Cs2LiCrI6 in P-3m1, point defect O(i)^0, 30-atom cell by PBEsol+DMFT -> max. long-lived d moment (PM state) 3.649 μB, largest instantaneous d-shell magnetic moment 3.814 μB
TiNi2Si2 in I4/mmm, point defect C(i)^0, 25-atom cell by LDA -> density of states within about 0.4 eV of the Fermi energy 0.601 states/eV per atom
famatinite-type Cu3AsSe4, point defect Ru(Cu) (site 2 of 2), 1 in 12 by PBEsol -> density of states within about 0.4 eV of the Fermi energy 0.408 states/eV per atom
Rb2CaBr4 in C2/m, point defect Se(Br) (next to 2 Ca), 1 in 20 by r2SCANh -> calculated max. energy gap near EF 2.911 eV, calculated E_LUMO − E_HOMO 2.004 eV, net spin magnetisation per cell 1 μB, maximum site-projected spin moment 0.515 μB
B3AlNAsP2 in Pm by GFN1-xTB (tight binding) -> vL (polycrystal) 8.578 km/s, polycrystalline shear wave velocity 5.077 km/s, Debye temperature from elastic constants 724.1 K
LaPtIn3 in I4mm, point defect Sn(In) (9-fold site), 1 in 15 by HSE06 -> density of states within about 0.4 eV of the Fermi energy 0.376 states/eV per atom
Ca6MoO8 in I4/mmm, In substituting for Ca, 1 in 12 by WC -> density of states within about 0.4 eV of the Fermi energy 0.243 states/eV per atom, spin polarization near the Fermi level 79.20 %, net spin magnetisation per cell 3.8 μB, maximum site-projected spin moment 1.653 μB
CsPtF6 in R-3m, (11-20) surface plane, 4.0 Å film by BLYP -> WF 7.3 eV
Y5As3 in P63/mcm, point defect Hf(Y) (15-fold site), 1 in 20 by PBEsol -> density of states within about 0.4 eV of the Fermi energy 0.678 states/eV per atom
α-titanium aluminium carbide 312, point defect S(C), 1 in 16 by r²SCAN -> length of lattice vector a 3.092 Å, length of lattice vector c 18.64 Å, mean dopant-site bond length (CN = 6) 2.280 Å, change in average atomic volume 1.528 %
CdZnTe2 in P3m1, Ag substituting for Zn, 1 in 9 by HSE06 -> substitution energy E_sub 1.6 eV
Nb5MoSn2 in P-4m2 by PET-OMAD-S (machine-learned potential) -> volume per atom 18 Å^3/atom
KPrS2 in R-3m by HSEsol -> net magnetic moment μ 0.5 μ_B/atom
WSTe in P-6m2, point defect Cl(Te), 1 in 8 by HSE06+D3(BJ) (remark: doubtful: it includes the strain energy of another functional's geometry) -> substitution energy E_sub -0.3 eV
MnP-type iridium monosilicide in Pnma, (010) surface plane, 6.5 Å film by r²SCAN -> calculated bandgap energy 0.0 eV
MnCo3B2 in Fmm2, (110) surface plane, 3.6 Å film by HSE06 -> net magnetic moment μ 1.6 μ_B/atom
CsTaP2O8 in C2/m, Cl substituting for O (site 2 of 3), 1 in 24 by r²SCAN -> net spin magnetisation per cell 1 μB, maximum site-projected spin moment 0.203 μB
CoGa2Al6 in P-62m, (10-10) surface plane, 5.9 Å film by PET-OMat-S (machine-learned potential) -> surface energy σ 0.8 J m⁻²
Nb2FeB2 in P4/mbm by OFR2 -> net magnetic moment μ 0.4 μ_B/atom
ZnO (zinc monoxide) in R3m, (11-20) surface plane, 9.7 Å film by PBEsol -> electron affinity (EA) 4.9 eV [experimental value: ZnO (P63mc): electron affinity = 4.38 eV ((11-20) face)]
U3As4 in I-43d, point defect V(U)^0, 28-atom cell by LDA -> density of states within about 0.4 eV of the Fermi energy 2.159 states/eV per atom, spin polarization near the Fermi level 65.34 %, net spin magnetisation per cell 17.67 μB, maximum site-projected spin moment 1.553 μB
VCl3 (vanadium trichloride) in P-31m by PBEsol+SOC -> net magnetic moment μ 0.5 μ_B/atom
KSb4F13 in I-4, neutral Sb vacancy, 36-atom cell, from the pure elements by SevenNet-l3i5+D3(BJ) (machine-learned potential) -> E_form 4.6 eV
Lu2S2Te in Immm, (010) surface, 13.1 Å film by PBEsol -> surface energy σ 0.5 J m⁻²